Simulation summary

Within r2SCAN+rVV10, AgNO3 (I-4) is found to have a volume of 12.4 Å³/atom. When AgNO3 (Pbca) is measured, the volume is 12.97 Å³/atom (diffraction).
NaPt3Pb2 (P63/mmc) was studied in r2SCAN+rVV10, where its volume equals 21.8 Å³/atom.
Within GGA-PBE, cubic Er₃InN (Pm3̄m, #221) is found to have a volume of 21.6 Å³/atom. Experimentally, it has a volume of 21.25 Å³/atom (diffraction).
Within GGA-PBE, Pt3Bi2S2 (I213) is found to have a volume of 22.5 Å³/atom. As measured, it has a volume of 21.25 Å³/atom (diffraction).